First-principles data

Compound  Symmetry  Case  experiment  Method  Remark  Result
Co3GeSi2  Cmmm  (010) biaxial strain, ε = -1%  -  PBEsol  -  distance from Si to its farthest first-shell neighbor 2.839 Å; strain perpendicular to the (010) plane 1.286 %
MgCd2ZnS4  P3m1  +1.6% uniaxial strain along [11-20]  -  PBEsol  -  mean transverse normal strain -0.563 %
Ga6Te3Se2S  -  sheet, +6% uniaxial strain along a shortest lattice vector  -  r2SCAN  doubtful  electron affinity χ 4.5 eV
ordered Ga0.5Sc0.5N  R3m  -  -  PBEsol  -  calculated energy gap 2.2 eV
ordered In0.25Ga0.75S  P3m1  -  -  PBE+D3(BJ)  -  cell volume per atom 23 A^3/atom
LuInSi2O7  C2  -  -  r2SCAN  -  directionally averaged hole effective mass (harmonic mean) 2.886 m_e
ordered Hf0.5Zr0.5O2  P-4m2  (001) biaxial strain, ε = +1.6%  -  GW (G0W0@LDA)  -  calculated energy gap 5.8 eV
D019 YAl3  P63/mmc  -3.6% biaxial strain in the (0001) plane  -  PBEsol  -  wavenumber of the lowest-lying optical phonon at the Brillouin zone centre (negative if imaginary) 139.2 cm-1
MoSeTe  P3m1  (0001) biaxial strain, ε = +0.75%  -  rev-vdW-DF2  -  cell volume per atom 23 A^3/atom
Co2Ag  I4/mcm  -  -  EAM (force field)  -  wavenumber of the lowest-lying optical phonon at the Brillouin zone centre (negative if imaginary) -98.97 cm-1
Pb2CGe  R3m  -  -  LDA  doubtful  Fermi-surface average of vF 8.085 10⁵ m/s
FeB-type TiSi  Pnma  +3% axial strain in the [010] direction  -  PBE  -  cell volume per atom 15 A^3/atom
AuCl  I41/amd  -  a = 6.734, c = 8.674 Å (single crystal), density = 7.8 g/cm³ (293 K, pycnometry)  PBEsol  -  cell parameter a 6.822 Å; cell parameter along the c axis 8.486 Å; crystallographic density Dx 7.819 g/cm3
LuHf2NbO8  Cmm2  -  -  MACE-MPA-0 (machine-learned potential)  -  bulk elastic modulus 189 GPa
ordered Ta0.5Nb0.5SeTe  P-6m2  -  -  PBE+D3(BJ)  -  density of states N(E) averaged over approximately EF ± 0.2 eV 1.054 states/eV per atom
Ti3TaAl8  Imm2  -  -  PET-OMat-S (machine-learned potential)  -  formation energy per atom -0.4 eV atom⁻¹
ordered Li3OCl0.5Br0.5  P4/mmm  +1.2% axial strain in the [001] direction  -  LDA  -  cell volume per atom 12 A^3/atom
VNbO4  Cmmm  (010) biaxial strain, ε = +2%  -  PBEsol  -  distance from O to its farthest first-shell neighbor 2.026 Å; strain perpendicular to the (010) plane -0.918 %
ordered ScIn0.5Ga0.5O3  P-6m2  -  -  rSCAN  -  directionally averaged hole effective mass (harmonic mean) 1.274 m_e
BaMn6Ni2Al3  P6/mmm  -  -  PBE  -  cell volume per atom 17 A^3/atom
Li7Pb2  Cmmm  -0.75% axial strain in the [100] direction  -  PBE  -  density of states N(E) averaged over approximately EF ± 0.4 eV 0.198 states/eV per atom
TiVO4  Pmn21  -  -  AM05  -  calculated energy gap 0.0 eV
W3Mn  Pm-3n  cell parameters taken from W3Re  -  PBEsol  -  density of states N(E) averaged over approximately EF ± 0.2 eV 0.971 states/eV per atom; near-EF spin polarization 45.20 %; highest spin moment of any atom 0.928 μB
Fe9CoPtPd  Pm  +0.8% uniaxial strain along [001]  -  PBEsol  -  distance from Pd to its farthest first-shell neighbor 3.165 Å; mean transverse normal strain -0.289 %